{"formula": "gamma-CuI", "sg": "F-43m", "case": "(110) surface, 14.7 Å film", "xc": "HSE03", "electron affinity [eV]": 2.8, "lab value": "CuI (F-43m): electron affinity = 3 eV"}
{"formula": "BiSbBr6", "case": "sheet", "xc": "HSEsol", "electron affinity [eV]": 4.3}
{"formula": "(010)-oriented Ga2AlP2As surface", "sg": "#44", "case": "thickness t = 7.8 Å", "xc": "PBE", "electron affinity [eV]": 4.3}
{"formula": "hafnium zirconium selenide HfZrSe4", "sg": "#12", "case": "two-dimensional (2D) nanosheet, thickness 1 layer", "xc": "WC", "electron affinity [eV]": 5.2}
{"formula": "(110)-oriented rutile-type silica surface", "case": "thickness t = 11.8 Å", "xc": "WC", "electron affinity [eV]": 4.0, "lab value": "SiO2 (amorphous): electron affinity = 0.9 eV (298 K)"}
{"formula": "Ta2O5", "sg": "Pmmn", "case": "(100) surface, 9.6 Å film", "xc": "PBEsol", "electron affinity [eV]": 3.9, "lab value": "Ta2O5 (phase not stated): electron affinity = 3.3 eV"}
{"formula": "(11-20)-oriented SnSi2Ge3 surface", "sg": "#156", "case": "film thickness: 4.1 Å, termination: H", "xc": "LDA", "electron affinity [eV]": 3.0}
{"formula": "YScInN3", "sg": "Imm2", "case": "(010) surface, 4.7 Å film", "xc": "r²SCAN", "electron affinity [eV]": 2.1}
{"formula": "cadmium zinc selenide CdZnSe2", "sg": "#156", "case": "(11-20) surface, thickness t = 4.1 Å", "xc": "vdW-DF2", "electron affinity [eV]": 4.1}
{"formula": "(110)-oriented rock salt scandium nitride surface", "case": "thickness t = 16.0 Å", "xc": "r²SCAN", "electron affinity [eV]": 3.0}
{"formula": "GaAlAsSb", "sg": "P3m1", "case": "(11-20) surface, 8.5 Å film", "xc": "HSEsol", "electron affinity [eV]": 3.8}
{"formula": "Cd2Br3Cl", "case": "sheet", "xc": "PBE0@PBE", "electron affinity [eV]": 3.2}
{"formula": "GeSiAs2O", "sg": "Cc", "case": "(010) surface, 12.7 Å film", "xc": "PBE+D3(BJ)", "electron affinity [eV]": 4.3}
{"formula": "Mo2S3Se", "sg": "#8", "case": "two-dimensional (2D) nanosheet, thickness 1 layer", "xc": "PBE+D3(BJ)", "remark": "doubtful", "electron affinity [eV]": 4.2}
{"formula": "brookite TiO2", "sg": "Pbca", "case": "(010) surface, 13.8 Å film", "xc": "PBE+U", "electron affinity [eV]": 4.9, "lab value": "TiO2 (rutile, P42/mnm): electron affinity = 3.9 eV (approximate)"}
{"formula": "indium arsenide", "case": "thin (110)-oriented layer, thickness ≈ 13 Å, Sb substituted for the outermost As", "xc": "HSE06", "electron affinity [eV]": 3.9}
{"formula": "LiOH", "case": "neutral O vacancy in a sheet, 24-atom cell", "xc": "r²SCAN", "remark": "doubtful", "electron affinity [eV]": 1.2}
{"formula": "(11-20)-oriented CdHgSSe surface", "sg": "#156", "case": "thickness t = 8.6 Å", "xc": "PBE", "electron affinity [eV]": 4.6}
{"formula": "(010)-oriented AlBN2 surface", "sg": "#26", "case": "thickness t = 20.1 Å", "xc": "r²SCAN", "electron affinity [eV]": 2.8}
{"formula": "α-germanium selenide", "case": "two-dimensional (2D) nanosheet, 2 layers thick", "xc": "HSE06@PBE", "electron affinity [eV]": 3.3, "lab value": "GeSe (Pnma): electron affinity = 4.27 eV (ionisation energy less the band gap)"}
{"formula": "1T-hafnium disulfide", "sg": "#164", "case": "two-dimensional (2D) nanosheet, 5 layers thick", "xc": "PBE+D3(BJ)", "electron affinity [eV]": 5.2}
{"formula": "(110)-oriented CsTlClI surface", "sg": "#99", "case": "thickness t = 17.1 Å", "xc": "LDA", "electron affinity [eV]": 2.6}
{"formula": "wurtzite AlP", "sg": "P63mc", "case": "(10-10) surface, 10.0 Å film", "xc": "PBEsol+D3", "electron affinity [eV]": 3.9}
{"formula": "(11-20)-oriented NaLaOSe surface", "sg": "#160", "case": "thickness t = 16.0 Å", "xc": "PBE0@PBE", "electron affinity [eV]": 1.7}